Calculated properties

Y2Ga2AlN5 [R-3m] was studied in HSE06, where its calculated band gap equals 2.0 eV. Li3CuCl4 [R3m] was studied in r²SCAN (remark: without LO-TO splitting), where its top optical phonon equals 417 cm⁻¹. Within rMS-RPBEl, CsAu3Se2 [P-3m1] is found to have a volume of 39 Å³ per atom. When it is measured, the volume is 29.64 Å³/atom (diffraction). Within PBEsol, Al4PAs2Sb [I-4] is found to have an elastic constant C13 of 52.81 GPa, an elastic constant C33 of 103.2 GPa, an elastic constant C44 of 48.56 GPa, a Poisson's ratio (Hill average) of 0.272, a Vickers hardness (empirical estimate) of 5.680 GPa and a longitudinal speed of sound in a polycrystal of 5.769 km/s. Within rVV10, Hf2SnS2Se4 [P3m1] is found to have an elastic constant C13 of 12.72 GPa, an elastic constant C33 of 39.66 GPa, an elastic constant C44 of 9.24 GPa and a Poisson's ratio (Hill average) of 0.254. AgSbS [C2/m] (at 4.5 GPa) was studied in PET-MAD-S 1.6+D3(BJ) (machine-learned potential) (remark: without LO-TO splitting), where its top optical phonon equals 292 cm⁻¹. Within r²SCAN, RbBaCO3F [P-6m2] (remark: doubtful) is found to have a hole mass (harmonic mean over directions) of 5.272 m_e. Within PBEsol, HfNb5C3N3 [P3m1] is found to have a lowest optical phonon at the zone centre (negative if imaginary) of 72.83 cm⁻¹, a resistivity from phonons at 300 K (in the basal plane) of 51.45 μΩ cm, a resistivity from phonons at 300 K (along c) of 47.94 μΩ cm, an electron-phonon coupling constant λ of 0.419 and an electrons' mean free path at 300 K of 4.735 nm.